TaVN2 (P-6m2)
functional: DFT (PBE)
minimum optical phonon frequency ω_min at the Γ point (imaginary modes negative): 219.5 cm^-1

GaIn2PAs2 (P3m1, trigonal)
functional: DFT (PBEsol)
minimum optical phonon frequency ω_min at the Γ point (imaginary modes negative): 41.62 cm^-1

ZnMg2O3 (I4/mmm, tetragonal), (001)-plane biaxial strain: +1.6%, cell clamped out of plane
functional: DFT (PBEsol)
minimum optical phonon frequency ω_min at the Γ point (imaginary modes negative): 152.4 cm^-1
average high-frequency dielectric constant: 3.907
isotropically averaged refractive index n(λ → ∞): 1.977
linear birefringence (e-ray index minus o-ray index): -0.036

ilmenite-type SnZnO3 (R-3, rhombohedral), (0001) biaxial strain, ε = +1%
functional: PET-OMat-S (machine-learned potential)
minimum optical phonon frequency ω_min at the Γ point (imaginary modes negative): 108.0 cm^-1

Tl3SbS3 (R3m, rhombohedral), [11-20] axis strained by +2.25%, remaining dimensions unchanged
functional: DFT (PBEsol)
minimum optical phonon frequency ω_min at the Γ point (imaginary modes negative): 29.45 cm^-1

GaAlN2 (P3m1), -0.5% biaxial strain in the (0001) plane
functional: DFT (PBEsol)
minimum optical phonon frequency ω_min at the Γ point (imaginary modes negative): 179.7 cm^-1
average high-frequency dielectric constant: 5.107
isotropically averaged refractive index n(λ → ∞): 2.260
linear birefringence (e-ray index minus o-ray index): 0.044
measured: Al0.5Ga0.5N (alloy, P63mc): electronic permittivity = 4.4 (film, in the basal plane, infrared ellipsometry)

SnHfS4 (P2/m, monoclinic)
functional: SevenNet-l3i5+D3(BJ) (machine-learned potential)
minimum optical phonon frequency ω_min at the Γ point (imaginary modes negative): 67.57 cm^-1

ZrN (P6_3/mmc, hexagonal)
functional: MACE-MPA-0 (machine-learned potential)
minimum optical phonon frequency ω_min at the Γ point (imaginary modes negative): 171.9 cm^-1

AlNi (R-3m, rhombohedral), (0001) biaxial strain, ε = +0.8%
functional: DFT-LDA
minimum optical phonon frequency ω_min at the Γ point (imaginary modes negative): 205.4 cm^-1

AgLi2Sb (Cmcm, orthorhombic), (001) biaxial strain, ε = +1.6%
functional: DFT (PBE)
minimum optical phonon frequency ω_min at the Γ point (imaginary modes negative): 22.51 cm^-1

HfGeO4 (P-4m2)
functional: DFT (PBE)
remark: doubtful
minimum optical phonon frequency ω_min at the Γ point (imaginary modes negative): 15.41 cm^-1
average high-frequency dielectric constant: 5.879
isotropically averaged refractive index n(λ → ∞): 2.425

Na3Cl2Br (I4/mmm, tetragonal), (110) biaxial strain, ε = +2%
functional: SevenNet-0 (machine-learned potential)
minimum optical phonon frequency ω_min at the Γ point (imaginary modes negative): 55.40 cm^-1

BiFe2AsO6 (R3, rhombohedral)
functional: PET-OMat-S (machine-learned potential)
minimum optical phonon frequency ω_min at the Γ point (imaginary modes negative): 66.73 cm^-1

Al2GaP2As (Imm2, orthorhombic), [001], [100] shear strain component = +3%
functional: DFT (PBEsol)
minimum optical phonon frequency ω_min at the Γ point (imaginary modes negative): 97.07 cm^-1

Ti2LaKO6 (Amm2, orthorhombic)
functional: MACE-MPA-0 (machine-learned potential)
minimum optical phonon frequency ω_min at the Γ point (imaginary modes negative): 57.41 cm^-1

BN, atomically thin sheet, ε_biax = +0.8% in plane
functional: DFT (PBEsol)
minimum optical phonon frequency ω_min at the Γ point (imaginary modes negative): 802.9 cm^-1